{"compound": "As4Se3", "space_group": "Pnma, #62", "method": "r2SCAN+rVV10", "V/N [Å³/atom]": 28}
{"compound": "Ta4Cu3", "space_group": "P6/mmm, #191", "method": "DFT (r2SCAN)", "compression modulus [GPa]": 201}
{"compound": "Sc5Rh2In4", "space_group": "Pbam, #55", "method": "DFT (r2SCAN)", "ρ [g/cm³]": 6.56, "decomposition energy (negative if stable) [meV atom⁻¹]": -4, "cohesive energy [eV atom⁻¹]": 4.46, "electronic density of states at the Fermi level N(EF) [per eV per atom]": 0.45}
{"compound": "SrLaMnNbO6", "space_group": "Pc", "method": "DFT (r2SCAN)", "formation energy per atom [eV atom⁻¹]": -3.1}
{"compound": "CaPb2TeO6", "space_group": "R-3, #148", "method": "r2SCAN+rVV10", "compression modulus [GPa]": 109}
{"compound": "La2GeS", "space_group": "R-3m, #166", "method": "r2SCAN+rVV10", "formation energy per atom [eV atom⁻¹]": -1.7}
{"compound": "Gd3Ga5O12", "space_group": "Ia-3d, #230", "measured": "band gap = 5.66 eV (single crystal, spectroscopic ellipsometry and transmittance)", "method": "hybrid DFT (HSE06)", "calculated band gap [eV]": 5.2}
{"compound": "B2CS", "space_group": "I-42d, #122", "method": "r2SCAN+rVV10", "formation energy per atom [eV atom⁻¹]": -0.3}
{"compound": "BaSnS3", "space_group": "P2_12_12_1, #19", "method": "hybrid DFT (HSE06)", "total magnetic moment per atom [μB per atom]": 0.0}
{"compound": "Ni25Si9N", "space_group": "P3, #143", "system": "non-spin-polarized", "method": "DFT (r2SCAN)", "ρ [g/cm³]": 7.79, "cohesive energy [eV atom⁻¹]": 5.04, "electronic density of states at the Fermi level N(EF) [per eV per atom]": 0.588}
{"compound": "SnTe", "space_group": "Pnma", "system": "interstitial Pb", "method": "the study of a defect in DD-RSH-CAM (with r2SCAN+rVV10's lattice and size correction)", "deepest defect level from the nearest band edge (DD-RSH-CAM) [eV]": 0.10}
{"compound": "NdCu4Ag", "space_group": "F-43m, #216", "method": "r2SCAN+rVV10", "V/N [Å³/atom]": 15}
{"compound": "Sr3(BO3)2", "space_group": "R-3c, #167", "method": "G0W0@r2SCAN (with r2SCAN's spin-orbit coupling added)", "calculated smallest direct gap from G0W0 with spin-orbit coupling [eV]": 7.41, "calculated energy difference between the lowest direct and fundamental quasiparticle gaps (G₀W₀ including spin–orbit coupling) [eV]": 0.03}
{"compound": "TiTa2Fe8Al", "space_group": "R3m, #160", "method": "DFT (r2SCAN)", "largest site-resolved magnetic moment [μ_B]": 2.44, "magnetisation μ0M [T]": 1.11, "Fermi-level spin polarization magnitude [%]": 5, "energy advantage of parallel spin alignment over the best alternative arrangement [meV per magnetic atom]": 92}
{"compound": "fluorite-type PtSn2", "space_group": "Fm-3m", "system": "(211) surface", "method": "DFT (LDA)", "surface energy per unit area [J/m2]": 0.9}
{"compound": "CsCl-type CaTe", "measured": "CaTe (Fm-3m): optical gap = 4.1 eV", "method": "hybrid DFT (HSE06)", "calculated band gap [eV]": 0.4}